Computed values

According to r2SCAN+rVV10, an As₄CrIn₂Sn(110) slab [I4̄2m, no. 121] has a specific surface energy of 0.73 J/m².
According to DFT-r2SCAN, hexagonal BiPO4 [P3121] has a net spin moment of 0.00 μB per atom.
According to DFT-r2SCAN, interstitial H in Sc3Ni [Pnma] has an E_b of one added H atom of 0.87 eV, a volume occupied by a single inserted H atom of 1.3 Å³ and a total magnetic moment of the cell with one extra H atom relative to the pristine cell of 2 Bohr magnetons.
According to DFT-r2SCAN, the (001) surface of Cs3Sc8S12 [P2/m] has a specific surface energy of 0.27 J/m².
According to DFT-HSE06, Sr8Ga16S31 [P1] has a calculated energy gap of 2.79 eV.
According to the RPA on parting layers (on PBEsol's orbitals, with r2SCAN+rVV10's spacing and relaxation), GeH₃NaO₄ [R3̄, no. 148] has an E_exf (RPA) of 130.5 meV/Å^2.
At the r2SCAN+rVV10 level, Al₁₆O₂₃ [P1, no. 1] shows an E_ST(h⁺) of 1.37 eV and a self-trapped hole level depth of 2.70 eV.
According to DFT-HSE06, cubic pyrochlore scandium digermanate has a calculated energy gap of 5.60 eV.
According to r2SCAN+rVV10, As₁₀Cs₆Ni₃Ta₃Zn₄ [P4̄m2, no. 115] has a crystallographic density D_x of 5.99 g/cm3, a decomposition energy ΔE_d (compound minus competing phases) of 41 meV per atom, a cohesion energy of 3.67 eV atom⁻¹ and a DOS(E_F) of 0.20 per eV per atom.
At the r2SCAN+rVV10 level, AsMo₂NaO₁₂V₂ [P1̄, no. 2] shows a bulk elastic modulus of 31 GPa.
At the r2SCAN+rVV10 level, an As₂Ba₄GaKTe₃(001) slab [P2₁/c, no. 14] shows a specific surface energy of 0.46 J/m².
According to DFT-r2SCAN, AlTcN2 [P-4m2] has a crystallographic density D_x of 5.76 g/cm3, a decomposition energy ΔE_d (compound minus competing phases) of 352 meV per atom, a cohesion energy of 5.40 eV atom⁻¹ and a DOS(E_F) of 0.30 per eV per atom.
At the r2SCAN+rVV10 level, B₂BaSe₆ [Cmce, no. 64] shows a m_e* of 1.17 m_0.
At the DFT-r2SCAN level, Ag₅Pd₄ [I4/mmm, no. 139] shows a formation enthalpy of -0.07 eV atom⁻¹.
At the DFT-r2SCAN level, Be₂MgTe₅Zn₂ [C2, no. 5] shows a formation enthalpy of -0.60 eV atom⁻¹.
According to DFT-r2SCAN, Al₄Be₂CsRh₈Te₂ [P4/mmm, no. 123] has a cell volume per atom of 16.9 Å³ per atom.
According to DFT-r2SCAN, Ba4Hf4O11(O2) [Immm] has a net spin moment of 0.00 μB per atom.
At the DFT-r2SCAN level, an Ac₃AlO₆(111) slab [Cmc2₁, no. 36] shows a specific surface energy of 1.07 J/m².
According to DFT-r2SCAN, a LiN₃Zr₂(21̄1̄4) slab [P3₁12, no. 151] has a specific surface energy of 1.20 J/m².
At the r2SCAN+rVV10 level, thallium(I) hexafluoroantimonate [R3̄, no. 148] shows an E_ST(h⁺) of 0.98 eV and a self-trapped hole level depth of 2.56 eV.
According to r2SCAN+rVV10, Ba(OH)I [Pnma] has a crystallographic density D_x of 4.75 g/cm3, a decomposition energy ΔE_d (compound minus competing phases) of -66 meV per atom and a cohesion energy of 4.31 eV atom⁻¹.
At the DFT-HSE06 level, O₅Y₂Zr [Cmcm, no. 63] shows a calculated energy gap of 5.85 eV.
According to DFT-r2SCAN, YZn₂ [Imma, no. 74] has a formation enthalpy of -0.45 eV atom⁻¹. In the lab, it shows a formation enthalpy of -143.8 kJ/mol, or -0.4968 eV/atom (powder, 298 K, zinc vapour pressure by dew point).
According to DFT-r2SCAN, a GeSi₇(202̄1) slab [P6₃mc, no. 186] has a specific surface energy of 1.42 J/m².
At the DFT-r2SCAN level, the (021) surface of ScAlGeO5 [Pbam] shows a specific surface energy of 1.33 J/m².
At the r2SCAN+rVV10 level, potassium tetratitanate [P3̄c1, no. 165] shows a formation enthalpy of -3.11 eV atom⁻¹.
According to r2SCAN+U, FeMg₁₂O₁₃ [R3̄, no. 148] has a shear modulus of elasticity of 126 GPa and an elastic modulus of 303 GPa.
At the DFT-r2SCAN level, Ac₃O₆Th [Ia3̄, no. 206] shows a maximum local magnetic moment of 0.02 Bohr magnetons.
According to r2SCAN+rVV10, LiS₃SbSr₄ [P6₃/mmc, no. 194] has a net spin moment of 0.00 μB per atom.
According to r2SCAN+rVV10, H₄P₂Sr₃ [R3̄m, no. 166] has a net spin moment of 0.00 μB per atom.
According to DFT-r2SCAN, Ba₇IKO₁₆TeV₄ [P1, no. 1] has a bulk elastic modulus of 36 GPa.
According to r2SCAN+D4, BiCdClO₂ [P4mm, no. 99] has a shear modulus of elasticity of 13 GPa and an elastic modulus of 37 GPa.